{"compound": "Fe2 Li1 O4 Rb1", "space_group": "P6_322", "method": "r²SCAN", "largest atomic magnetic moment [Bohr magnetons]": 3.49, "net magnetization [T]": 0.00, "energy change from FM to the most stable non-FM ordering [meV per magnetic atom]": -452}
{"compound": "KCoTaCl7", "space_group": "P42/mmc", "method": "r2SCAN+rVV10", "remark": "the magnetic order is undecided", "largest atomic magnetic moment [Bohr magnetons]": 2.53, "net magnetization [T]": 0.18, "absolute value of the spin polarization at EF [%]": 20}
{"compound": "Co4 Mn1 P1", "space_group": "Cmcm", "method": "r²SCAN", "largest atomic magnetic moment [Bohr magnetons]": 3.26, "net magnetization [T]": 1.65, "absolute value of the spin polarization at EF [%]": 54, "energy change from FM to the most stable non-FM ordering [meV per magnetic atom]": 56.9}
{"compound": "Mn2 Pd2 Sb1 Te1", "space_group": "P-4m2", "method": "r²SCAN", "largest atomic magnetic moment [Bohr magnetons]": 4.30, "net magnetization [T]": 0.87, "absolute value of the spin polarization at EF [%]": 56, "energy change from FM to the most stable non-FM ordering [meV per magnetic atom]": 59}
{"compound": "Ba2 Ir1 O6 Sc1", "space_group": "Fm-3m", "method": "GGA-PBE", "largest atomic magnetic moment [Bohr magnetons]": 0.80, "net magnetization [T]": 0.17, "absolute value of the spin polarization at EF [%]": 84, "energy change from FM to the most stable non-FM ordering [meV per magnetic atom]": 5}
{"compound": "AlB2-type CrB2", "method": "GGA-PBE", "largest atomic magnetic moment [Bohr magnetons]": 1.19, "net magnetization [T]": 0.00, "absolute value of the spin polarization at EF [%]": 0.0, "energy change from FM to the most stable non-FM ordering [meV per magnetic atom]": -45, "experiment": "ordered moment 0.5 μB (for Cr, in a cycloidal order, by neutron scattering, on a very thin sample)"}
{"compound": "Fe1 H2 Lu1 O4", "space_group": "Cc", "method": "r2SCAN+U", "largest atomic magnetic moment [Bohr magnetons]": 3.93, "net magnetization [T]": 0.00, "energy change from FM to the most stable non-FM ordering [meV per magnetic atom]": -86.1}
{"compound": "TiNiSi-type MnNiSi", "method": "r2SCAN+rVV10", "largest atomic magnetic moment [Bohr magnetons]": 3.12, "net magnetization [T]": 0.99, "absolute value of the spin polarization at EF [%]": 1, "energy change from FM to the most stable non-FM ordering [meV per magnetic atom]": 58, "experiment": "net moment 0.873 μB/atom"}